First-principles data

According to PBE, Sn3Si [P-4m2, No. 115] (-4.5% (100) biaxial strain) has a c-axis lattice parameter of 6.086 Å, a mass density of 5.253 g/cm3, a mean nearest-neighbour distance of 2.660 Å, a shortest Sn–X distance (X in the first shell) of 2.602 Å, a distance from Sn to its farthest first-shell neighbor of 2.802 Å and a perpendicular strain ε⊥ along the (100) normal of 3.490 %.
According to PBEsol, PbSrHfNbO6 [F-43m, No. 216] has a DOS near EF (about ±0.2 eV) of 0.336 states/eV per atom.
According to PBEsol, LaCd2Ge2 [P-3m1, No. 164] has a mass density of 6.994 g/cm3, a mean nearest-neighbour distance of 2.780 Å, a lattice constant a of 4.453 Å, a c-axis lattice parameter of 7.037 Å and a ⟨d⟩ from the Cd site to its 4 NNs of 2.733 Å.
According to PBEsol, CoNi3Si4 [Pm, No. 6] (+3% (010) biaxial strain, out-of-plane dimension fixed) has a mean nearest-neighbour distance of 2.295 Å, a shortest Co–X distance (X in the first shell) of 2.280 Å and a distance from Co to its farthest first-shell neighbor of 2.387 Å.
According to r2SCAN, WTiO4 [Pmn2_1, No. 31] has an E_f of -2.64 eV per atom.
According to PBEsol, CoMnO3 [R-3] (+1.6% biaxial strain in the (0001) plane, other dimensions held) (remark: not the ground state) has a DOS near EF (about ±0.2 eV) of 0.717 states/eV per atom, an electron spin polarization in an energy window around EF of -67.26 %, a maximum site-projected spin moment of 2.797 μB and a mean in-plane normal stress in the tension-positive convention of 7.026 GPa.
According to SevenNet-l3i5 (machine-learned potential), Mg3Zn3W2N8 [Pm, No. 6] (+3% (001) biaxial strain, out-of-plane dimension fixed) has a strain energy of 18.33 meV/atom and a mean in-plane normal stress in the tension-positive convention of 7.112 GPa.
At the WC level, VH [Fm-3m] (on the lattice of CoH) (remark: without LO-TO splitting) shows a highest-frequency Γ mode without LO–TO splitting of 1383 cm⁻¹.
According to EAM (force field), fcc cobalt metal (+2.4% (001) biaxial strain) has a volume of 11.5 Å3/atom. Measurements on unstrained Co (Fm-3m) find a volume of 11.13 Å³/atom (diffraction).
At the PBE+D3(BJ) level, InGaSeTe [P3m1, No. 156] (shear strain of +5.4% between the [11-20] and [1-100] directions) shows a strain energy of 6.450 meV/atom and a τ of 1.295 GPa.
According to SevenNet-l3i5 (machine-learned potential), Cu2S [Cmcm] has a volume of 16.6 Å3/atom. As measured, Cu2S (P43212) has a volume of 15.02 Å³/atom (diffraction).
According to PBE, a two-dimensional (2D) nanosheet of InGaS2 (uniaxial ΔL/L0 = +3% along the in-plane direction orthogonal to a shortest lattice vector) (remark: doubtful) has an ionisation energy of 6.03 eV.
According to PBE, Sr2Fe2OS2F2 [I4/mmm, No. 139] (+2% uniaxial strain parallel to [100]) has a c-axis lattice parameter of 18.15 Å, a mass density of 4.506 g/cm3, a mean nearest-neighbour distance of 2.353 Å, a shortest F–X distance (X in the first shell) of 2.479 Å, a distance from F to its farthest first-shell neighbor of 2.510 Å and a mean transverse normal strain of -0.683 %. Measurements on unstrained Sr2Fe2OS2F2 (tetragonal layered oxychalcogenide, I4/mmm) find a = 4.036, c = 17.991 Å (300 K, neutron powder diffraction).
According to PBEsol, a two-dimensional (2D) nanosheet of NbS2Cl2 (fixed NbS2Br2 cell) has a me* of 1.24 mₑ.
According to rev-vdW-DF2, LaCoO2S [Pmm2, No. 25] has a mass density of 5.859 g/cm3, a mean nearest-neighbour distance of 2.081 Å, a lattice constant a of 3.411 Å, a lattice parameter b of 3.695 Å, a c-axis lattice parameter of 5.889 Å and a ⟨d⟩ from the La site to its 8 NNs of 2.627 Å.
According to PBEsol, beta-tungsten monoboride has an E_f of -0.42 eV per atom. Measurements on WB (tetragonal, I41/amd) find a formation enthalpy of -71.1 kJ/mol (298 K).